Computed values

Task: estimate the DFT (r2SCAN) result for Al₂₈MgO₄₂ in No. 143.
Answer: K_0 231 GPa

Task: estimate the hybrid DFT (HSE06) result for ZnIn2Te4 in I-4.
Answer: calculated electronic band gap 1.71 eV
In the lab, it shows a band gap of 1.4 eV (roughly, a direct gap, at an unstated temperature, by optical absorption).

Q: What does r2SCAN+rVV10 give for a neutral Te vacancy in CsLu2CuTeSe3 in Cmc21 (Te-rich)?
A: The ΔE_f is 3.00 eV.

Q: What does DFT (r2SCAN) give for Mn₄Sb₂Si in No. 140?
A: The mass density is 6.63 g/cm³, the formation energy with respect to competing phases is 105 meV atom⁻¹, the cohesive energy is 3.42 eV/atom and the N(E_F) is 0.49 per eV per atom.

Task: estimate the DFT (PBEsol) result for AsC₃Ti₄ in No. 194 (rich: C).
Answer: surface energy γ of the lowest-energy face in its most stable termination at the carbon-rich limit 0.88 J/m² and work function of the most stable termination of the lowest-energy surface in the C-rich limit 5.45 eV

Task: estimate the DFT (r2SCAN) result for Pb4Mg2Nb3SbO20 in Cm.
Answer: magnetic moment 0.00 μ_B/atom

Task: estimate the DFT (r2SCAN) result for Ag₂F₄Nb₂O₆Ti in No. 7.
Answer: cell volume per atom 12.7 Å³/atom

Q: What does an optimally tuned hybrid with spin-orbit coupling give for BaCaLi₃N₄P in No. 2?
A: The calculated electronic band gap is 3.92 eV.

Q: What does r2SCAN+rVV10 give for wurtzite boron phosphide?
A: The mass density is 2.98 g/cm³, the formation energy with respect to competing phases is 14 meV atom⁻¹ and the cohesive energy is 5.41 eV/atom.
Experiment gives BP (F-43m) a cohesive energy of 984 kJ/mol (heats of formation). Experiment gives BP (cubic, F-43m) a density of 2.97 g/cm³.

Q: What does hybrid DFT (HSE06) give for NaSbS₂ (sodium antimony disulfide) in No. 1?
A: The calculated electronic band gap is 2.46 eV.
Experimentally, NaSbS2 (monoclinic, C2/c) has a band gap of 1.73 eV (powder, 300 K, UV-Vis diffuse reflectance).

Task: estimate the DFT (r2SCAN) result for the (101̄1) facet of MgPt₃ in No. 194.
Answer: specific surface energy 1.71 J/m²

Q: What does DFT (r2SCAN) give for B₆InNi₂₀Sn₂ in No. 225?
A: The mass density is 8.93 g/cm³, the formation energy with respect to competing phases is 5 meV atom⁻¹, the cohesive energy is 5.05 eV/atom and the N(E_F) is 0.56 per eV per atom.

Q: What does r2SCAN+rVV10 give for CsHf₅S₁₂Sc₁₇Se₂₄ in No. 10?
A: The mass density is 4.38 g/cm³, the formation energy with respect to competing phases is 30 meV atom⁻¹ and the cohesive energy is 5.44 eV/atom.

Task: estimate the GW (G0W0@HSE06) result for SnTe (tin telluride) in No. 160 (start: HSE06).
Answer: calculated electronic band gap 0.39 eV
In experiments on SnTe (rock-salt, Fm-3m), the band gap is 0.3 eV (0 K, direct).

Q: What does hybrid DFT (HSE06) give for AsBC₃₉Si₃₉ in No. 1?
A: The calculated electronic band gap is 2.93 eV.

Q: What does r2SCAN+U give for As₂FeNaO₇ in No. 14?
A: The largest local moment is 4.03 Bohr magnetons, the saturation magnetization is 0.00 T and the E(lowest non-FM order) − E(FM) is -17 meV per magnetic atom.

Q: What does r2SCAN+rVV10 give for Ba₂S₂Sb₃ScTh₂ in No. 139?
A: The K_0 is 65 GPa.

Task: estimate the DFT (r2SCAN) result for the (303̄1) facet of GaNb₃Si₅ in No. 152.
Answer: work function 4.28 eV

Q: What does hybrid DFT (HSE06) give for KP₃Si₂ in No. 15?
A: The calculated electronic band gap is 1.67 eV.

Task: estimate the r2SCAN, harmonic result for BaLaPd₂ in No. 59.
Answer: lowest optical phonon frequency ω_opt(Γ) in r2SCAN (< 0 if imaginary) 36 cm⁻¹, r2SCAN maximum zone-center phonon frequency without the nonanalytic correction 120 cm⁻¹, lowest cell-doubling phonon frequency (r2SCAN, negative if imaginary) 17 cm⁻¹, phonon ω_min (r2SCAN, negative if imaginary, else 0) 0 cm⁻¹, phonon cutoff frequency from r2SCAN 133 cm⁻¹ and average phonon frequency (r2SCAN) 78 cm⁻¹

Q: What does DFT (r2SCAN) give for Zr10Ni4Pt6In6Sb3Te in P1?
A: The ΔH_f is -0.89 eV/atom.

Task: estimate the DFT (r2SCAN) result for WPt3 in P-6m2.
Answer: mass density 20.71 g/cm³, formation energy with respect to competing phases 142 meV atom⁻¹, cohesive energy 6.40 eV/atom and N(E_F) 0.77 per eV per atom

Task: estimate the BEEF-vdW, on RPBE's structures result for the (100) facet of AgCd₇Mg₈Te₁₆ in No. 6 (slab: large).
Answer: ΔE_ads of Cl* (DFT, BEEF-vdW) -0.41 eV

Q: What does DFT (r2SCAN) give for Co₁₇Hf₂ in No. 166?
A: The ΔH_f is -0.07 eV/atom.